First-principles data

K2Hg3Ge2Se8 (space group C2) was studied in PBE+D3(BJ), where its electron effective mass equals 0.28 m_e.

Within PBEsol, orthorhombic AlBAsSb (space group Pmm2) is found to have a theoretical band gap of 0.00 eV.

Within PBE+SOC, a 2D sheet of CdBi₂Se₄ (using the PbBi₂Se₄ cell parameters) is found to have an electron affinity of 5.27 eV.

Within PBE+D3(BJ), trigonal MoReS₄ (space group P3̄m1) (P = 0.5 GPa) is found to have a density of states within about 0.4 eV of the Fermi level of 0.445 states/eV per atom.

Within WC, a sheet of TiVO4 (-1.5% uniaxial strain in its plane, at right angles to a shortest lattice vector) is found to have a magnetic moment of 0.17 μB/atom.

tetragonal Sc₂AlN₃ (space group I4/mmm) (+3% [110] uniaxial strain, lateral dimensions fixed) was studied in r2SCAN, where its energy relative to the unstrained cell equals 10.41 meV/atom and its uniaxial stress, positive in tension equals 9.969 GPa.

Within PBE, NaLiTaNbO6 (space group R3) (-1.6% biaxial strain in the (0001) plane) is found to have a hole mass (harmonic mean over directions) of 2.518 m_e, an energy relative to the unstrained cell of 4.365 meV/atom and a mean in-plane stress, positive in tension of -3.522 GPa.

cubic CsPbBr₃ (-1.5% biaxial strain parallel to (111)) was studied in PET-OMat-S (machine-learned potential), where its volume equals 42.9 Å³/atom. Measurements on unstrained CsPbBr3 (Pm-3m) find a volume of 40.45 Å³/atom (diffraction).

L12 Ni₃Mn (space group Pm3̄m) was studied in r2SCAN, where its density of states within about 0.2 eV of the Fermi level equals 0.477 states/eV per atom, its spin polarisation near the Fermi level equals -33.14 % and its largest spin moment on one atom equals 3.622 μB. As measured, Ni3Mn (Pm-3m) has an ordered moment of 3.18 μB (Cu3Au type, ordered, for Mn, 298 K, neutron diffraction).

Within r2SCAN, rhombohedral ScInO₃ (space group R32) is found to have an electron effective mass of 0.37 m_e.

Within SCAN, monoclinic Ti₃MoSi₄ (space group Pm) (remark: doubtful: it includes the strain energy of another functional's geometry) is found to have a formation energy of -0.63 eV/atom.

monoclinic SrPbZrSnO₆ (space group Pm) was studied in r2SCAN (remark: doubtful: it includes the strain energy of another functional's geometry), where its formation energy equals -2.64 eV/atom.